{"formula": "octalithium stannate (Li8SnO6)", "sg": "R-3", "case": "(10-10) in-plane biaxial strain of +2%", "xc": "rigid-ion Morse (force field)", "volume [Å^3/atom]": 9.1, "experimental value": "unstrained Li8SnO6 (R-3): volume = 8.77 Å³/atom (diffraction)"}
{"formula": "In4GaAlP6", "sg": "Cm", "case": "+2.25% shear strain between [001] and [010]", "xc": "PBE+D3(BJ)", "calculated minimum direct band gap [eV]": 0.978}
{"formula": "ZrSi5N8", "sg": "Pm", "xc": "PET-OMAD-S+D3(BJ) (machine-learned potential)", "remark": "without LO-TO splitting", "highest phonon wavenumber at q = 0 (without LO–TO splitting) [cm-1]": 1097}
{"formula": "tetragonal perovskite barium titanate", "case": "(110)-plane biaxial strain: +2%, cell clamped out of plane", "xc": "PBEsol", "mean nearest-neighbour (NN) spacing [Å]": 2.096, "smallest first-neighbour distance of barium [Å]": 2.807, "maximum distance from Ba to its first-shell neighbors [Å]": 2.949}
{"formula": "TiMoSe4", "sg": "Pmma", "case": "pressure: 2 GPa", "xc": "PBE+D3(BJ)", "calculated Eg [eV]": 0.00}
{"formula": "Li2FCl", "sg": "P4/mmm", "xc": "PBEsol", "calculated minimum direct band gap [eV]": 6.383}
{"formula": "MnFe2PtCo8", "sg": "Pmm2", "xc": "r2SCAN", "magnetization M [μ_B/atom]": 1.94}
{"formula": "boron arsenide (BAs)", "sg": "P6_3/mmc", "case": "(0001)-plane biaxial strain: +1%, cell clamped out of plane", "xc": "r2SCAN", "remark": "doubtful: the gap is so narrow that the bands may be crossed or inverted", "calculated minimum direct band gap [eV]": 0.223, "experimental value": "unstrained BAs (zinc blende, F-43m): smallest direct gap = 4.12 eV (300 K, spectroscopic ellipsometry)"}
{"formula": "Mn2CoNiSb2", "sg": "R3m", "xc": "MACE-MPA-0 (machine-learned potential)", "elastic stiffness constant C44 [GPa]": 58.81, "ν (Hill average)": 0.262, "longitudinal acoustic velocity (polycrystalline average) [km/s]": 5.003, "polycrystalline transverse sound velocity [km/s]": 2.841, "Debye temperature derived from elastic moduli [K]": 365.4}
{"formula": "Li4AgI5", "sg": "R-3m", "xc": "PET-MAD-S 1.6 (machine-learned potential)", "bulk modulus B [GPa]": 24}
{"formula": "MgZnO2", "sg": "P3m1", "xc": "SevenNet-0 (machine-learned potential)", "volume [Å^3/atom]": 12.3}
{"formula": "SnSi4Ge5", "sg": "Cm", "case": "+3.6% biaxial strain in the (010) plane", "xc": "PW91", "calculated Eg [eV]": 0.00}
{"formula": "AgZn", "sg": "R-3m", "xc": "LDA", "density of electronic states g(E) within roughly 0.2 eV on either side of the Fermi level [states/eV per atom]": 0.274}
{"formula": "HfGeTi2O8", "sg": "Pmm2", "case": "-1% biaxial strain in the (001) plane", "xc": "SCAN", "me* [m0]": 0.56}
{"formula": "TiW", "sg": "P2_1/m", "case": "(001) in-plane biaxial strain of +1.5%", "xc": "PBEsol", "volume [Å^3/atom]": 15.9}
{"formula": "AlTaO4", "sg": "Pc", "xc": "MS2", "remark": "doubtful: it includes the strain energy of another functional's geometry", "energy relative to the P2/c phase [meV/atom]": 23.91}